Compound  Symmetry  Theory  Remark  Energy of formation [eV/atom]  measured
L21 SnVNi2  -  PBE  -  -0.1  -
copper cobalt tin sulfide (Cu2CoSnS4)  #121  vdW-DF3-opt2  -  -0.4  -
Pr-Pt compound PrPt  #62  HSEsol  -  -1.2  PrPt (Cmcm): formation enthalpy = -206.9 kJ/mol (298 K, high temperature calorimetry)
Rb3Sb2Br9  P-3m1  r2SCAN+D3  -  -1.3  -
Ir-Sn compound IrSn2  #225  PET-OMATPES (a learned potential that was trained on r2SCAN), at its own relaxed structure and not DFT's  -  -0.3  -
K2Si4O9  P63/m  rVV10  -  -2.7  K2Si4O9 (triclinic, P-1): formation enthalpy = -4315.8 kJ/mol, or -2.982 eV/atom (298 K)
Re2P (rhenium phosphide)  #62  revTPSS  -  -0.3  -
magnesium chromite (MgCr2O4)  #227  HSE06  -  -2.6  formation enthalpy = -1784 kJ/mol (298.15 K, assessed experimental thermochemistry)
rhombohedral antimony triiodide  #148  r2SCAN, corrected for spin-orbit coupling  -  -0.4  formation enthalpy = -100 kJ/mol (BiI3 type)
palladium iodate (Pd(IO3)2)  #61  PBEsol  -  -0.3  -
molybdenum sesquisulfide (Mo2S3)  #11  LDA  -  -0.9  formation enthalpy = -410.2 kJ/mol (298 K)
YCo3B2  P6/mmm  B3LYP  -  -0.3  -
klockmannite CuSe  P63/mmc  PBE+D3  -  -0.1  formation enthalpy = -39.5 kJ/mol (298 K)
monoclinic chromium(II) sulfide  -  HSE06+D3  D3 may have made this false  -1.2  formation enthalpy = -155.65 kJ/mol (monoclinic, 298 K)
GdCOB (Ca4GdO(BO3)3)  #8  r²SCAN  -  -3.2  -
B2 IrSc  #221  PBE  -  -1.0  formation enthalpy = -180 kJ/mol, or -0.93 eV per atom (give or take 0.031, by direct synthesis calorimetry)